## CuAu-ordered AlGaN2
DFT-LDA results
theoretical direct band gap: 3.034 eV

## AuVOSe (Pmm2)
DFT-LDA results
theoretical Eg: 0.0 eV

## LiReSbBi (I4/mmm)
PW91 results
remark: doubtful
largest local magnetic moment (spin contribution): 0.376 Bohr magnetons

## Sr4Sn3 (I-43d)
GGA-PBE results
V/N: 37 Å³/atom

## CoNiSi (Amm2), on the lattice of PtNiSi
GGA-PBEsol results
magnetic moment per atom: 0.3 μB per atom

## barium disulfide (C2/c), +2.25% shear strain between [100] and [010]
GGA-PBE results
avg. NN distance rNN: 2.478 angstrom
distance from barium to the closest atom in its first coordination shell: 3.167 angstrom
maximum distance from Ba to its first-shell neighbors: 3.284 angstrom

## CuAuRe2O8 (I-4)
GGA-PBEsol results
density ρ: 8.060 g/cm^3
avg. NN distance rNN: 1.825 angstrom
unit-cell edge length a: 5.563 angstrom
c lattice constant: 10.13 angstrom
⟨dNN⟩ (Cu site, 8-fold coordination): 2.474 angstrom

## Y2BiSbO7 (Imma)
MACE-MPA-0 (machine-learned potential) results
V/N: 14 Å³/atom

## CuScSe2 (I-42d)
GGA-PBE results
density ρ: 4.466 g/cm^3
avg. NN distance rNN: 2.496 angstrom
unit-cell edge length a: 5.770 angstrom
c lattice constant: 11.90 angstrom
⟨dNN⟩ (Sc site, 4-fold coordination): 2.588 angstrom
experimental value: CuScSe2 (trigonal, P-3): density = 5.39 g/cm³ (X-ray)

## calcite (calcium carbonate), +1.5% shear strain between [1-100] and [0001]
LAK results
remark: doubtful
average electron effective mass: 1.62 m_0

## Fe2CoNi (Pmma), +1% biaxial strain in the (010) plane
GGA-PBEsol results
magnetic moment per atom: 1.8 μB per atom

## Mo4S3Se4Te (Cm), +0.8% uniaxial strain along [010]
GFN1-xTB (tight binding) results
hole conductivity effective mass (directional harmonic mean): 2.272 m_0

## B2Nb2SO7 (Cm), -3% biaxial strain in the (010) plane
PBE0@PBE results
theoretical direct band gap: 3.199 eV

## pyrochlore lutetium titanate (Fd-3m), at 4 GPa
GGA-PBEsol results
unit-cell edge length a: 9.911 angstrom
density ρ: 7.609 g/cm^3
avg. NN distance rNN: 1.993 angstrom
distance from titanium to the closest atom in its first coordination shell: 1.936 angstrom
maximum distance from Ti to its first-shell neighbors: 1.936 angstrom
relative volume change: -1.958 %
experimental value: Lu2Ti2O7 (Fd-3m) at ambient pressure: density = 7290 kg/m³, or 7.29 g/cm³; Lu2Ti2O7 (cubic pyrochlore, Fd-3m) at ambient pressure: a = 10.024 Å (0 K, powder X-ray diffraction)

## Pb2SnTiO6 (P4/mmm), at 6 GPa
GGA-PBEsol results
relative volume change: -3.122 %

## In5AlP6 (Pm), +2% biaxial strain in the (001) plane
HSE06@PBE results
theoretical Eg: 1.2 eV